Simulation summary

With DFT-HSE06, we obtain for a sheet of CeLaTe6 (+1% biaxial strain in its plane) (remark: doubtful: this k-mesh is coarse for a metal) a work function of 4.99 eV.
With DFT-PBEsol, we obtain for trigonal FeCu₅Se₆ (P3m1) a net moment of 0.13 μB/atom.
With PBEsol+U, we obtain for CdO (Fm-3m) a volume of 13.0 Å³/atom. As measured, it has a volume of 12.95 Å³/atom (diffraction).
Calculations on trigonal ordered HfS₁.₅Se₀.₅ (P3m1) (+3% biaxial strain in the (0001) plane, other dimensions held) with DFT-PBE yield a computed band gap of 0.99 eV.
Calculations on BaS2 (C2/c) with DFT-PBEsol yield a shear modulus (Hill average) of 13.59 GPa, a Young's modulus (Hill average) of 36.65 GPa, a Poisson's ratio (Hill average) of 0.348, a longitudinal speed of sound in a polycrystal of 3.845 km/s, a transverse speed of sound in a polycrystal of 1.855 km/s and an elastic Debye temperature of 203.9 K.
With DFT-PBE, we obtain for tetragonal Al₂Cu₃Ni₃ (P4̄m2) (-0.5% biaxial strain in the (110) plane) a density of states within about 0.2 eV of the Fermi level of 0.332 states/eV per atom.
Calculations on Au3In2Sn (C2/m) with PET-OMat-S (machine-learned potential) (remark: without LO-TO splitting) yield a top optical phonon of 147 cm-1.
Calculations on orthorhombic InB₃N₃P (Pmm2) with PBE+D3(BJ) yield an energy of formation of -0.06 eV/atom.